compound; space group; system; functional; remark; result; observed
NaSc2BiO6; R3; under 8 GPa; HSE06+BSE; -; "exciton binding energy (lowest direct state) 0.900 eV; first bright exciton energy EX 3.023 eV; n_BSE(589 nm) 2.200"; -
Pt2SiGe3; P3m1; -; HSE03; -; lowest zone-centre optic mode frequency (negative when imaginary) 15.05 cm^-1; -
W3VC4; Pmm2; -; r²SCAN; -; volume per atom 10 Å^3/atom; -
PdNiSi; P4/nmm; -; r2SCAN+rVV10; -; formation enthalpy -0.7 eV atom⁻¹; -
SnGeO2; P4mm; biaxial ε∥ = -1.5%, (001) plane; MS1; -; theoretical minimum direct band gap 2.155 eV; -
HfZnGa2; P4/mmm; on the lattice of TiZnGa2; r²SCAN; -; "ρ0λ within the basal plane 13.66 10⁻¹⁶ Ω m²; product of resistivity and electron mean free path along the c direction 12.80 10⁻¹⁶ Ω m²"; -
HgCd5S3Se3; P3m1; -; PET-OMat-S+D3(BJ) (machine-learned potential); -; lowest zone-centre optic mode frequency (negative when imaginary) 18.76 cm^-1; -
RbGeSbBr6; P312; +1% uniaxial strain parallel to [0001]; SevenNet-l3i5 (machine-learned potential); -; volume per atom 40 Å^3/atom; -
MgZnO2; P4/mmm; +1% uniaxial strain along [110], other dimensions held; evGW0@r2SCAN; -; theoretical minimum direct band gap 5.200 eV; MgZnO2 (alloy, P63mc): band gap 4.5 eV (film)
HfTaNb2N4; P4mm; -; r²SCAN; -; volume per atom 11 Å^3/atom; -
2H-SiGe; -; -; r²SCAN; without LO-TO splitting; highest optical phonon frequency at Γ 413 cm^-1; Si0.5Ge0.5 (diamond-type random alloy, Fd-3m): highest zone-centre phonon 490 cm⁻¹ (film, 300 K, Raman scattering)
chalcopyrite cadmium silicon arsenide; -; +1.5% [110]/[001] shear strain; B3LYP+SOC; -; "theoretical minimum direct band gap 1.233 eV; E_strained − E_unstrained 0.833 meV per atom; stress in shear 0.713 GPa"; unstrained CdSiAs2 (chalcopyrite, I-42d): band gap 1.55 eV (298 K, direct)